Computed values

PBE run on Br6 Cd1 Cs2 Pb1 (P4/mmm), pressure: 1.5 GPa finished: computed lowest direct band-gap energy E_dir = 1.966 eV
rev-vdW-DF2 run on Ge2SSe (Pmn21) finished: computed lowest direct band-gap energy E_dir = 1.079 eV [measured: Ge2SSe (alloy, Pnma): smallest direct gap = 1.38 eV (polarised absorption and photoreflectance)]
HSE06@PBE run on Si2GeO6 (C222), +1% biaxial strain in the (010) plane finished: computed lowest direct band-gap energy E_dir = 6.662 eV
GW (G0W0 from PBE) run on KAlMo2O8 (P-3m1) finished: computed lowest direct band-gap energy E_dir = 6.526 eV